alpha-B: theory against experiment

Lattice constant a: lab: 4.916 Å (powder X-ray diffraction); 4.908 Å (α-rhombohedral); 4.91 Å (α-rhombohedral) | calculated: HSE 4.877 Å; GGA-PBEsol 4.873 Å; r²SCAN 4.9 Å
Lattice constant c: lab: 12.57 Å (α-rhombohedral); 12.567 Å (α-rhombohedral, hexagonal cell) | calculated: HSE 12.49 Å; r²SCAN 12.52 Å; GGA-PBEsol 12.49 Å
Volume: lab: 7.32 Å³/atom (diffraction) | calculated: HSE 7.151 Å³/atom; AFQMC on the volume (with the RPA's size correction and r2SCAN's curve) 7.22 Å³/atom; MACE-MPA-0+D3(BJ) (machine-learned potential) 6.99 Å³/atom; AM05 7.149 Å³/atom; MACE-MPA-0 (machine-learned potential) 7.171 Å³/atom; GGA-PBE 7.24 Å³/atom; GGA-PBEsol 7.15 Å³/atom; PET-OMat-S (machine-learned potential) 7.228 Å³/atom; BEEF-vdW 7.243 Å³/atom; PET-OMAD-S (machine-learned potential) 7.166 Å³/atom; optB86b-vdW 7.247 Å³/atom; r²SCAN 7.224 Å³/atom; DFT-LDA 6.982 Å³/atom; rMS-RPBEl 7.322 Å³/atom